Q: What does vdW-DF-C09 give for the neutral molybdenum vacancy (site 2 of 2) in ordered W0.5Mo0.5Se0.25Te1.75 in P3m1, no. 156 (36-atom cell) (remark: doubtful)?
A: The net spin magnetic moment per cell is 0.498 μB and the largest on-site spin moment is 0.079 μB.

As measured, MgRh6P4 (P-6m2) has a = 7.029, c = 3.519 Å (X-ray diffraction).
Q: What does GGA-PBEsol give for MgRh6P4 in P-6m2?
A: The lattice parameter a is 6.993 angstrom and the lattice parameter c is 3.519 angstrom.

Q: What does GGA-PBE give for the VMnO4 (100) surface in Cmmm, no. 65 (12.7 Å film)?
A: The vacuum work function is 6.35 eV.

Q: What does HSE give for NbTaO5 in Cm, no. 8?
A: The theoretical lowest direct band-gap energy E_dir is 4.259 eV.

Q: What does PBE+D3(BJ) give for a 2D form of ReMo2S5Se in Cm, no. 8 (2 layers) (remark: doubtful)?
A: The vacuum work function is 4.36 eV.

As measured, PbWO4 (I41/a) has a band gap of 4.7 eV (thermoluminescence and photocurrent).
Task: estimate the PBE0@PBE result for scheelite-type PbWO4 in I41/a.
Answer: theoretical lowest direct band-gap energy E_dir 5.207 eV

Task: estimate the AM05 result for the neutral magnesium vacancy in ordered Mg0.2Zn0.8O in R-3m, no. 166 (40-atom cell, from the pure elements) (remark: doubtful: it includes the strain energy of another functional's geometry).
Answer: defect formation enthalpy ΔHf 7.37 eV

Task: estimate the PBEsol+U result for platinum replacing lithium (site 2 of 3) in layered MnLi2O3 in C2/m, no. 12 (1 in 12).
Answer: net spin magnetic moment per cell 1 μB and largest on-site spin moment 3.540 μB

Q: What does GGA-PBE give for Ni4Mo in I4/m, no. 87?
A: The electronic density of states near the Fermi level (within about 0.2 eV) is 1.018 states/eV per atom.

Task: estimate the rev-vdW-DF2 result for a sheet of ZnPS3 in C2/m (2 layers).
Answer: ionization energy 5.95 eV

Task: estimate the GGA-PBE result for a 2D form of ordered GeTe0.75Se0.25.
Answer: enthalpy of mixing from the two-dimensional end members GeSe and GeTe of the same structure type 5.914 meV/atom

Task: estimate the GGA-PBEsol result for bismuth replacing tellurium (site 1 of 4) in Pt3Se2Te4 in Cm, no. 8 (4.17% Bi).
Answer: electronic density of states near the Fermi level (within about 0.4 eV) 0.345 states/eV per atom

Q: What does SevenNet-0 (machine-learned potential) give for ZrHfN in Cmmm, no. 65?
A: The atomic volume is 16.0 Å3/atom.

Task: estimate the rVV10 result for iron replacing tungsten in tungstenite (WS2) in P63/mmc, no. 194 (1 in 8).
Answer: net spin magnetic moment per cell 2 μB and largest on-site spin moment 1.772 μB

When TiO2 (P42/mnm) is measured, the volume is 10.40 Å³/atom (diffraction).
Q: What does LDA give for TiO2 in I-42d, no. 122?
A: The atomic volume is 23.6 Å3/atom.

Task: estimate the GGA-PBEsol result for the CuNiRu (110) surface in I4mm, no. 107 (9.1 Å film).
Answer: vacuum work function 4.82 eV